When tetragonal MgTe2Zn [P-4m2] ((001) plane strained biaxially by -3%) is calculated with PBEsol, the Voigt–Reuss–Hill shear modulus is 15.06 GPa, the VRH-averaged elastic modulus E is 40.91 GPa, the second-order elastic constant C11 is 77.16 GPa, the second-order elastic constant C12 is 24.66 GPa and the second-order elastic constant C13 is 39.47 GPa.

When ZB indium(III) phosphide ((110) plane strained biaxially by -2%) is calculated with PBEsol, the Voigt–Reuss–Hill shear modulus is 31.79 GPa, the VRH-averaged elastic modulus E is 83.45 GPa, the ΔE vs. the undeformed cell is 8.214 meV atom⁻¹, the mean biaxial stress (tension positive) is -2.600 GPa and the Hill-averaged Poisson ratio is 0.312. As measured, unstrained InP (F-43m) has a shear modulus of 34.3 GPa (isotropic average of measured elastic constants), a Young's modulus of 86 GPa and a Poisson's ratio of 0.36.